Simulation summary

crystal, symmetry, case, method, remark, volume [Å^3/atom], expt.
CrTl, Fd-3m, -, WC, -, 20.1, -
GdNbO4, I41/a, -1.2% biaxial strain in the (001) plane, GGA-PBEsol, -, 12.3, -
CsLuTe2, P6_3/mmc, -, r²SCAN, -, 38.3, -
BaClI, C2/m, -, r2SCAN+rVV10, -, 41.4, -
CaZn2O3, P3m1, at p = 3 GPa, GGA-PBEsol, -, 13.2, -
C18H8N4O2, P2_1/c, at p = 2 GPa, r2SCAN+D3(BJ), -, 8.8, "C18H8N4O2 (P21/c) at ambient pressure: volume = 10.16 Å³/atom (296 K, diffraction)"
La2AsSe, P4/mmm, -, GGA-PBEsol, -, 27.9, -
CaTe, R-3m, -, rev-vdW-DF2, -, 42.7, CaTe (Fm-3m): volume = 31.93 Å³/atom (diffraction)
Na2MgHgF6, R3, "46% unlike-species pairs, R3 ordering", HSE, -, 13.8, -
MnSb, Cmcm, -, SevenNet-l3i5 (machine-learned potential), -, 20.4, MnSb (P63/mmc): volume = 21.26 Å³/atom (diffraction)
Cr3S4, R-3, at p = 8 GPa, r²SCAN, -, 14.8, Cr3S4 (C2/m) at ambient pressure: volume = 15.71 Å³/atom (diffraction)
PtCu6, R-3, -, WC, -, 12.1, -
C4N5S3, P-1, +2% uniaxial strain along [010], rVV10, -, 13.7, "unstrained C4N5S3 (P-1): volume = 13.91 Å³/atom (293 K, diffraction)"
TaWMo2Se8, P-6m2, +3% biaxial strain in the (0001) plane, GFN1-xTB (tight binding), doubtful: it relaxed to a cell whose proportions differ from the given one's by over 8%, 20.4, -
ZrTeSe, P1, "54% unlike-species pairs, P1 ordering", GGA-PBEsol, -, 23.3, -
PtCo3Ni, R3m, -, HSE, doubtful: the cell isn't fully relaxed, 12.9, -
Ti6NbAl5, Cmmm, +2.4% (010) biaxial strain, GGA-PBEsol, -, 16.5, -
Sn3Ga, Pm-3m, -, vdW-DF3-opt1, -, 25.1, -
SrCu2GeS4, P3221, +4.5% uniaxial strain along [11-20], r²SCAN, -, 21.1, unstrained SrCu2GeS4 (P32): volume = 20.81 Å³/atom (diffraction)
CF4, Cmc2_1, -, optB88-vdW, -, 10.9, CF4 (C2/c): volume = 13.28 Å³/atom (diffraction)
C10H16N2O2, P-1, at p = 0.5 GPa, r2SCAN+D3(BJ), -, 7.7, "C10H16N2O2 (P-1) at ambient pressure: volume = 8.25 Å³/atom (150 K, diffraction)"
CuAg2NbS3Te, Cc, -, GGA-PBEsol, -, 24.7, -
Sn3PtS3Se5, P3m1, -, r2SCAN+rVV10, -, 23.9, -
W5MoN6, P3m1, -, HSE, -, 11.5, -
NaCl-type SnS, -, at p = 4.5 GPa, LC-ωPBE, -, 22.2, SnS (Fm-3m) at ambient pressure: volume = 24.39 Å³/atom (diffraction)
C28H20N2O2S2, P2_1/c, -, rVV10, -, 9.8, "volume = 10.08 Å³/atom (123 K, diffraction)"
Ca2CoRh3, R-3m, -, GGA-PBEsol, -, 16.7, -
Ti3Nb3Ge4, Amm2, -1% biaxial strain in the (001) plane, SevenNet-l3i5 (machine-learned potential), -, 16.5, -
CuGe2P3, Cc, -, optPBE-vdW, -, 20.1, -
PbGe3C2, P3m1, -0.75% (11-20) biaxial strain, GGA-PBEsol, -, 17.5, -
TaPd2Cu, P4/mmm, -, PET-OMat-S (machine-learned potential), -, 15.0, -
HfSn2Se6, R-3, +1% (0001) biaxial strain, HSE06+D3, -, 27.1, -